{"formula": "CaPd5", "sg": "P6/mmm", "case": "(11-20) surface", "xc": "r2SCAN", "surface energy [J/m2]": 1.42}
{"formula": "Ag5CdSi", "sg": "P4/mmm", "xc": "r2SCAN", "bulk modulus [GPa]": 93}
{"formula": "LaCuAsO", "sg": "P4/nmm", "xc": "r2SCAN", "shear modulus [GPa]": 42, "Young's modulus [GPa]": 108}
{"formula": "Zr5CoSb3", "sg": "P63/mcm", "case": "(0001) surface, no spin", "xc": "PBEsol", "surface energy [J/m2]": 1.51}
{"formula": "Sn2P2S6", "sg": "No. 148", "xc": "HSE06+D3", "volume [Å³/atom]": 22.9, "experiment": "Sn2P2S6 (P21/c): volume 22.66 Å³/atom (diffraction)"}
{"formula": "(0001)-oriented Tl2S surface", "sg": "No. 164", "xc": "r2SCAN+rVV10", "surface energy [J/m2]": 0.18}
{"formula": "La2Ni2In", "sg": "P4/mbm", "xc": "r2SCAN", "volume [Å³/atom]": 22.5}
{"formula": "KSr3Ta4O12", "sg": "No. 187", "xc": "r2SCAN", "transmittance of daylight through a film 10 nm thick [%]": 81, "plasmonic quality −ε1/ε2 at 633 nm": 0.00, "reflectance at 633 nm [%]": 13, "contrast of the reflectance between polarisations at 633 nm [points]": 19, "mean ε2 of the transitions between bands from 800 to 2500 nm": 4.5, "mean absorption of a small sphere in water from 700 to 1350 nm [μm² per μm³]": 8.9}
{"formula": "Na3PO4", "sg": "No. 31", "xc": "r2SCAN", "largest coupling of a longitudinal thickness vibration [%]": 9.9, "largest longitudinal piezoelectric strain coefficient [pC/N]": 12.8, "largest longitudinal piezoelectric stress coefficient [C/m²]": 0.63, "largest transverse coefficient e31,f of a clamped film [C/m²]": 0.62, "largest longitudinal piezoelectric voltage coefficient [mV m/N]": 238.9, "largest harvesting figure e31,f²/ε [GPa]": 8.4}
{"formula": "K2ZnSnTe4", "sg": "No. 121", "xc": "HSE06", "calculated least direct gap [eV]": 1.60}
{"formula": "Zn3MnO4", "sg": "No. 31", "xc": "r2SCAN+U", "formation energy [eV/atom]": -1.76}
{"formula": "RbFeO2", "sg": "P212121", "xc": "r2SCAN+U", "formation energy [eV/atom]": -1.78}
{"formula": "CsYO2", "sg": "No. 194", "xc": "r2SCAN0", "calculated band gap [eV]": 5.28}
{"formula": "Fr2CsH3", "sg": "No. 63", "xc": "r2SCAN", "density [g/cm³]": 5.15, "energy above competing phases [meV/atom]": 27}
{"formula": "BaNb2O6", "sg": "Pbam", "case": "(010) surface", "xc": "r2SCAN+rVV10", "surface energy [J/m2]": 0.94}
{"formula": "InGaO3", "sg": "No. 148", "case": "carriers: electrons", "xc": "PBEsol, with HSE06's band energies", "electron mobility from full matrix elements, along the best axis [cm²/(V s)]": 470, "electron mobility in the basal plane, where the crystal is tetragonal, trigonal or hexagonal [cm²/(V s)]": 470, "electron mobility along c, where the crystal is tetragonal, trigonal or hexagonal [cm²/(V s)]": 410, "weighted electron mobility, the mobility times the density-of-states mass to the power 3/2 [cm²/(V s)]": 49, "momentum relaxation time of electrons [fs]": 60, "size of the Seebeck coefficient with 10¹⁸ electrons per cm³, by that model [μV/K]": 250}
{"formula": "auricupride (Cu3Au)", "xc": "r2SCAN", "ratio of the second-greatest to the greatest of the three principal plasma energies": 1, "share of sunlight that a flat surface absorbs [%]": 22, "transmittance of daylight through a film 10 nm thick [%]": 39, "plasmonic quality −ε1/ε2 at 633 nm": 1.14, "reflectance at 633 nm [%]": 70, "contrast of the reflectance between polarisations at 633 nm [points]": 0}
{"formula": "Mg5In2Ga", "sg": "I4/mcm", "case": "(211) surface", "xc": "r2SCAN", "surface energy [J/m2]": 0.65}
{"formula": "NbSiSe", "sg": "P4/nmm", "xc": "r2SCAN", "volume [Å³/atom]": 19.1}
{"formula": "KHf4(CN2)2F13", "sg": "P-421m", "xc": "r2SCAN", "formation energy [eV/atom]": -2.96}
{"formula": "Gd2Y2O4TeF2", "sg": "No. 139", "xc": "HSE06", "calculated band gap [eV]": 1.65}
{"formula": "(0001)-oriented Ta9Os8AuSn3Sb6 surface", "sg": "No. 157", "xc": "r2SCAN", "remark": "may be polar", "surface energy [J/m2]": 1.90}
{"formula": "OsSiS", "sg": "No. 31", "xc": "r2SCAN+rVV10", "magnetic moment [μB/atom]": 0.00}
{"formula": "Ti2NbH7", "sg": "No. 164", "xc": "r2SCAN", "volume [Å³/atom]": 6.7}
{"formula": "chalcopyrite AgInTe2", "xc": "r2SCAN", "bulk modulus [GPa]": 42, "experiment": "bulk modulus 34.01 GPa (powder)"}
{"formula": "BePO2N", "sg": "Cc", "xc": "HSE06", "calculated least direct gap [eV]": 7.42}
{"formula": "InNbO2F", "sg": "No. 99", "xc": "r2SCAN", "density [g/cm³]": 6.05, "cohesive energy [eV/atom]": 5.26, "states at Fermi level [per eV per atom]": 0.20}
{"formula": "Lu2CrTh3O12", "sg": "No. 111", "xc": "r2SCAN", "density [g/cm³]": 8.67, "energy above competing phases [meV/atom]": 10, "cohesive energy [eV/atom]": 7.13}
{"formula": "FeNiSb6", "sg": "Pn-3", "case": "(201) surface, no spin", "xc": "r2SCAN", "surface energy [J/m2]": 0.95}
{"formula": "Pb2Be4O7", "sg": "No. 186", "xc": "PBEsol", "magnetic moment [μB/atom]": 0.00}
{"formula": "Ga2TeSe", "sg": "No. 160", "xc": "r2SCAN+rVV10", "density [g/cm³]": 5.26, "energy above competing phases [meV/atom]": 32, "cohesive energy [eV/atom]": 3.33}
{"formula": "PtTe", "sg": "No. 166", "xc": "r2SCAN+D4", "spin polarisation of the current, negative for the minority spin [%]": 0.00, "root-mean-square Fermi velocity [10⁵ m/s]": 8.64, "plasma frequency along a [eV]": 6.66, "plasma frequency along b [eV]": 6.66, "plasma frequency along c [eV]": 4.93, "lowest plasma frequency of any direction [eV]": 4.93}